First-principles data

Task: estimate the SevenNet-0 (machine-learned potential) result for Na2PtC2 (P-3m1).
Answer: bulk modulus B 35 GPa

Q: What does PET-OMat-S (machine-learned potential) give for tetragonal MnFe<sub>2</sub>Pd<sub>3</sub> (P4/mmm)?
A: The bulk modulus B is 123 GPa.

Task: estimate the PET-OMat-S (machine-learned potential) result for L12 Ni<sub>3</sub>Fe (Pm-3m).
Answer: bulk modulus B 161 GPa

Task: estimate the Stillinger-Weber (force field) result for Cd5HgTe6 (P3m1).
Answer: bulk modulus B 43 GPa

Q: What does PBE+D3(BJ) give for cristobalite-like BPO<sub>4</sub>?
A: The bulk modulus B is 68 GPa.
In experiments on BPO4 (I-4), the bulk modulus is 56 GPa (powder, high-pressure X-ray diffraction).

Task: estimate the PBE result for rhombohedral Li<sub>2</sub>TaPO<sub>6</sub> (R-3).
Answer: bulk modulus B 183 GPa

Task: estimate the PET-OMAD-S (machine-learned potential) result for tetragonal Sn<sub>2</sub>CGe (P-4m2).
Answer: bulk modulus B 79 GPa

Q: What does MACE-MPA-0 (machine-learned potential) give for Cu3Au-type TiZn<sub>3</sub>?
A: The bulk modulus B is 118 GPa.

Q: What does EAM (force field) give for rhombohedral PtNi<sub>2</sub>Cu<sub>4</sub> (R3m)?
A: The bulk modulus B is 140 GPa.

Task: estimate the SevenNet-0+D3(BJ) (machine-learned potential) result for orthorhombic CuGaS<sub>2</sub> (Ama2).
Answer: bulk modulus B 73 GPa
Experiment gives CuGaS2 (I-42d) a bulk modulus of 96 GPa.

Q: What does SevenNet-0 (machine-learned potential) give for Ti2MoN3 (P-3m1)?
A: The bulk modulus B is 291 GPa.

Q: What does PBEsol+U give for cubic LiCuS (F-43m)?
A: The bulk modulus B is 72 GPa.